Simulation summary

Formula, Symmetry, Functional, Remark, Birefringence, Refractive index, lab value
CuTaO3, C2/m, "HSE06, of the electrons alone, at long wavelengths", -, 0.117, 2.035, -
Na3Sr2TaO6, C2/m, "PBE0, of the electrons alone, at long wavelengths", -, 0.127, 1.763, -
mullite-type Bi2Ga4O9, -, "HSE06, of the electrons alone, at long wavelengths", -, 0.057, 2.006, "refractive index = 2.172 (at 580 nm, greatest principal value, prism method)"
TlAlTe2, I4/mcm, "r²SCAN, of the electrons alone, at long wavelengths", -, 0.043, 3.120, -
Sr2Al6O11, Pnnm, "PBE0, of the electrons alone, at long wavelengths", -, 0.007, 1.679, -
ZrMoO5, C2/c, "r²SCANh, of the electrons alone, at long wavelengths", -, 0.184, 1.888, -
zinc-blende BeS, F-43m, "r²SCAN, of the electrons alone, at long wavelengths", -, 0.000, 2.223, -
α-SrAl2O4, -, "r²SCANh, of the electrons alone, at long wavelengths", -, 0.010, 1.639, "refractive index = 1.649 (at 589 nm, least principal value)"
wurtzite AlN, P63mc, "r²SCANh, of the electrons alone, at long wavelengths", -, 0.044, 2.023, refractive index = 2.19 (at 589 nm)
C-type Lu2Si2O7, -, "r²SCANh, of the electrons alone, at long wavelengths", -, 0.058, 1.735, Lu2Si2O7 (C2/m): refractive index = 1.74 (Ce-doped)
MgS, F-43m, "HSEsol, of the electrons alone, at long wavelengths", -, 0.000, 1.950, "MgS (Fm-3m): refractive index = 2.271 (at 589 nm, 298 K)"
CaNb3O6, Immm, "PBEsol+U, of the electrons alone, at long wavelengths", relaxed again into space group Imm2, 0.355, 3.386, -
orthorhombic CrVO4, Cmcm, "HSE06, on the structure from r²SCAN, of the electrons alone, at long wavelengths", -, 0.077, 2.153, -
Mg2ZrO4, P4_122, "r²SCANh, of the electrons alone, at long wavelengths", -, 0.003, 1.817, -
Eu2SiO4, P21/c, "HSE06, on the structure from r²SCAN, of the electrons alone, at long wavelengths", -, 0.031, 1.885, "refractive index = 1.886 (at 589 nm, least principal value, 295 K, interference microscopy on immersed wedges)"
Sr2DyTaO6, P2_1/c, "r²SCANh, of the electrons alone, at long wavelengths", -, 0.009, 1.972, -
Li4Ni3Ti5O16, Cm, "HSE06, on the structure from r²SCAN+U, of the electrons alone, at long wavelengths", -, 0.272, 2.242, -
Ti3O3N2, Cmcm, "r²SCAN, of the electrons alone, at long wavelengths", -, 0.447, 2.779, -
Cd2SnGeP4, I-4, "r²SCANh, of the electrons alone, at long wavelengths", -, 0.024, 3.139, -
BiScO3, C2/c, "r²SCANh, of the electrons alone, at long wavelengths", -, 0.097, 2.227, -
ZnInGaSe4, I-4, "r²SCANh, of the electrons alone, at long wavelengths", -, 0.002, 2.539, -
orthorhombic LaScO3, Pnma, "r²SCANh, of the electrons alone, at long wavelengths", -, 0.040, 2.095, "LaScO3 (Pnma): refractive index = 2.11 (film, ellipsometry at 400 nm)"
rhombohedral Ba2BiSbO6, -, "r²SCANh, of the electrons alone, at long wavelengths", -, 0.030, 2.155, -
Na3AgSn2O6, C2/m, "r²SCANh, of the electrons alone, at long wavelengths", -, 0.071, 1.892, -